DFT results

When a neutral native Si interstitial in C5 Mo1 Si4 [P3m1] (periodic cell with 40 atoms) is calculated with GFN1-xTB (tight binding), the density of states within about 0.4 eV of the Fermi energy is 0.226 states/eV per atom.
When Ge1 Pd1 Pt1 Si1 [Cm] is calculated with PBEsol (remark: doubtful: it includes the strain energy of another functional's geometry), the ΔE_mix vs. Cm Pd2GeSi and Cm Pt2GeSi is -15.00 meV atom⁻¹.
When Ag1 Bi1 P2 Se6 [R-3] is calculated with PBE+D3(BJ), the volume is 24.7 Å³ per atom. As measured, it has a volume of 25.30 Å³/atom (293 K, diffraction).
We ran PBEsol on a neutral C monovacancy in C1 N2 Nb6 [P-3m1] (periodic cell with 36 atoms) and found that its density of states within about 0.4 eV of the Fermi energy is 0.522 states/eV per atom.
When the (11-20) surface of CdZnSSe [R3m] (8.0 Å film) is calculated with PBEsol, the electron affinity (EA) is 4.13 eV.
When a (001)-oriented surface of Mo2 Nb2 W3 [C2/m] (14.0 Å thick film) is calculated with LDA, the mean nearest-neighbour distance is 2.637 Å, the slab thickness between the outermost nuclei is 12.60 Å and the minimum nearest-neighbour distance is 2.496 Å.
When ordered Ti3Ta0.5Nb0.5Si4 [Cmmm] is calculated with PBE, the volume is 15.1 Å³ per atom.
When a (100)-oriented surface of ordered CdS0.4Se0.4Te0.2 [Imm2] (4.3 Å thick film) is calculated with rev-vdW-DF2, the E_vac − E_VBM is 5.84 eV.